compound, symmetry, system, method, volume [Å³/atom], experimental value
CdMg₂Pd₃Zn₂, Immm, -, GGA-PBEsol, 15.3, -
Ag₄CuPd, Pmmm, -, r²SCAN, 15.9, -
AuNiO₂, P6₃/mmc, -, r2SCAN-L, 11.6, -
Mg₆SSe₄Te, Cm, -, r²SCAN, 26.8, -
Hg₄Mg₂S₃Se₃, P1, -, PET-OMat-S (machine-learned potential), 27.4, -
ordered Ga₀.₆₂₅Al₀.₃₇₅Sb, P3m1, -, PET-OMat-S (machine-learned potential), 30.1, -
L12 Ni3Ge, Pm-3m, -4.5% biaxial strain in the (111) plane, CHGNet 0.3.0 (machine-learned potential), 11.0, -
MgPb₃Se₂Te₂, R3m, -, GGA-PBEsol, 28.9, -
Mg2Hg4Te3Se3, P1, -, PET-OMat-S (machine-learned potential), 32.7, -
epsilon-InSe, P6̄m2, uniaxial [0001] strain of -2%, HSE06+D3, 29.6, -
F₃Sb, Ama2, at a pressure of 1 GPa, r2SCAN+D3(BJ), 15.2, F3Sb (Ama2) at ambient pressure: volume 16.76 Å³/atom (diffraction)
Be2Si2P3Sb, C2, -, HSE, 18.3, -
MgTi5, P-6m2, at 10 GPa, PET-OMAD-S (machine-learned potential), 15.9, -
In2NP, R3m, -, r²SCAN, 20.4, -
L12 CrNi3, Pm-3m, +2% uniaxial strain along [001], SevenNet-l3i5 (machine-learned potential), 11.2, -
AgLaO2, R-3m, -, MS2, 19.2, -
Al3BP4, R3m, -, GGA-PBEsol, 18.2, -
L12 Pd3Sn, Pm-3m, -, PET-OMAD-S (machine-learned potential), 15.7, volume 15.71 Å³/atom (diffraction)
Ag₃Zn₄, I4/mmm, -, PET-OMat-S (machine-learned potential), 16.1, -
InN, F-43m, -1.2% biaxial strain in the (001) plane, r²SCAN, 15.5, unstrained InN (P63mc): volume 15.39 Å³/atom (diffraction)
OSSc₂, R3̄m, -, DFT-LDA, 13.4, -
NiAs-type CuSn, -, -, BLYP, 21.1, volume 19.33 Å³/atom (diffraction)
FeB-type LaSi, Pnma, -, PET-OMat-S (machine-learned potential), 25.6, volume 25.16 Å³/atom (diffraction)
InRh₂Sn, P4/mmm, -, BEEF-vdW, 17.5, -